Calculated properties

formula; space group; system; functional; remark; result; experiment
monoclinic Al3AsS3; Cm, no. 8; -; MACE-MPA-0 (machine-learned potential); -; B0 44 GPa; -
tetragonal CoPt2Ni3Si6; P4mm, no. 99; -; r2SCAN; -; "R at 589 nm 51.02 %; index of refraction at 589 nm 3.453; extinction coefficient k at 589 nm 2.893; index of refraction at 193 nm 2.024; extinction coefficient k at 193 nm 2.475"; -
tetragonal AuSnBi; I4mm, no. 107; with the lattice vectors of AgSnBi; r2SCAN+SOC; -; theoretical electronic band gap 0.00 eV; -
tetragonal UPt2In; I4/mmm, no. 139; biaxial ε∥ = +2%, (001) plane; PBEsol+SOC; -; "mean density of states in a window of roughly ±0.4 eV centred on EF 1.528 states/eV per atom; largest single-site spin moment (m_max) 0.647 μB; maximum magnitude of the site-projected orbital moment 0.732 μB"; -
monoclinic FeCo3Ni; P21/m, no. 11; with the lattice vectors of FeCo3Pt; r2SCAN; -; "mean NN distance 2.509 Å; mean bond length between the Ni site and its 12 nearest neighbours 2.571 Å"; -
cubic W; Im-3m, no. 229; -2.25% uniaxial deformation along [111]; HSE06; -; theoretical electronic band gap 0.00 eV; unstrained W (Im-3m): band gap = 0 eV (a metal, no gap)
paramelaconite (Cu4O3); -; -; PBEsol; doubtful; atomic volume 11.7 Å3/atom; volume = 12.09 Å³/atom (diffraction)
K2BaPtO4; I-4m2; -; WC; -; atomic volume 17.1 Å3/atom; -
hexagonal ScSi2; P6/mmm, no. 191; -; LDA (VWN); -; "mean density of states in a window of roughly ±0.2 eV centred on EF 0.614 states/eV per atom; Fermi velocity averaged over the Fermi surface 6.006 10⁵ m/s"; -
tetragonal MnCo5Ga2; I4/mmm, no. 139; -; OFR2; -; net magnetic moment μ 1.18 μ_B/atom; -
trigonal ordered HfSnS0.5Se3.5; P3m1, no. 156; -; rev-vdW-DF2; -; formation energy from the elements -0.90 eV per atom; -
Y3Cu4Ge4; Immm; +3% uniaxial strain along [001]; PET-OMat-S (machine-learned potential); -; atomic volume 18.0 Å3/atom; -
Pb3ZnSTe3; R3m; -; PBEsol; -; atomic volume 36.8 Å3/atom; -
orthorhombic ordered Ba0.5Sr0.5GaF5; Imm2, no. 44; -; HSE06; -; atomic volume 16.1 Å3/atom; -
cubic perovskite SrSnO3; -; +3% biaxial (111) strain at constant perpendicular cell length; SG4; -; CBM effective mass 0.15 m_0; -
tetragonal Mg4CuGa; I422, no. 97; -; r2SCAN; -; "length of lattice vector a 6.581 Å; c lattice constant 5.208 Å; mass density 3.394 g/cc; mean NN distance 2.724 Å; shortest bond length from Ga to its first coordination sphere 2.604 Å; d_max from Ga to its first coordination shell 2.784 Å"; -
monoclinic Ge3Si4; C2/m, no. 12; with the lattice vectors of Pt3Si4; OFR2; -; mean density of states in a window of roughly ±0.2 eV centred on EF 0.407 states/eV per atom; -
Ta7Co; Pm-3; -; MS2; -; mean density of states in a window of roughly ±0.2 eV centred on EF 0.973 states/eV per atom; -
trigonal Cu4In3Sn2Sb; P3m1, no. 156; -; r2SCAN; -; "mass density 7.829 g/cc; mean NN distance 2.629 Å; length of lattice vector a 4.306 Å; c lattice constant 12.65 Å; mean bond length between the Cu site and its 8 nearest neighbours 2.715 Å"; -
perfluoronaphthalene (C10F8); -; at 1 GPa; r2SCAN+D3(BJ); doubtful; CBM effective mass 6.51 m_0; -
tetragonal ZrHfSi; I4/mmm, no. 139; with the lattice vectors of ZrTiSi; PBEsol; -; "second-order elastic constant C33 396.4 GPa; second-order elastic constant C44 92.45 GPa; Poisson's ratio νH in the Hill approximation 0.306"; -
orthorhombic CO2; Pbcn, no. 60; at 4.5 GPa; HSE06+D3; -; theoretical electronic band gap 8.61 eV; -
pyrochlore Ca2Ta2O7; -; -1% uniaxial deformation along [110]; PET-OMAD-S (machine-learned potential); -; atomic volume 12.8 Å3/atom; unstrained Ca2Ta2O7 (Fd-3m): volume = 12.67 Å³/atom (diffraction)
rhombohedral SnNS3; R-3, no. 148; -; rev-vdW-DF2; -; mean density of states in a window of roughly ±0.2 eV centred on EF 0.250 states/eV per atom; -
triclinic ordered Pb2CdO2Br0.5Cl1.5; P1, no. 1; -; HSE06; -; theoretical electronic band gap 3.27 eV; -
tetragonal ZrPt2Si2; I4/mmm, no. 139; -; PBEsol; -; theoretical electronic band gap 0.00 eV; -
orthorhombic Sr6ZnAl; Cmmm, no. 65; -; HSE06; doubtful: it includes the strain energy of another functional's geometry; formation energy from the elements -0.07 eV per atom; -
monoclinic CuNiO2; C2/m, no. 12; parallel spin configuration; r2SCAN; -; net magnetic moment μ 0.25 μ_B/atom; -
tetragonal RuFe3Ga4; P4/mmm, no. 123; -; LDA; -; net magnetic moment μ 0.27 μ_B/atom; -
rhombohedral perovskite LaCoO3; -; biaxial ε∥ = +0.5%, (0001) plane; r2SCAN; -; atomic volume 11.1 Å3/atom; unstrained LaCoO3 (Pm-3m): volume = 11.15 Å³/atom (diffraction)
Ca2AuO2I; R-3m; -; r2SCAN; -; "second-order elastic constant C13 31.26 GPa; second-order elastic constant C33 108.0 GPa; second-order elastic constant C44 15.40 GPa; Poisson's ratio νH in the Hill approximation 0.324; aggregate compressional wave velocity VP 3.990 km s⁻¹; transverse acoustic velocity vT in polycrystalline form 2.037 km s⁻¹"; -
sudburyite (PdSb); -; -; PBEsol; -; "mean density of states in a window of roughly ±0.2 eV centred on EF 0.468 states/eV per atom; Fermi velocity averaged over the Fermi surface 7.624 10⁵ m/s; Poisson's ratio νH in the Hill approximation 0.371; aggregate compressional wave velocity VP 4.230 km s⁻¹; transverse acoustic velocity vT in polycrystalline form 1.916 km s⁻¹; Debye characteristic temperature from elastic data 236.3 K"; -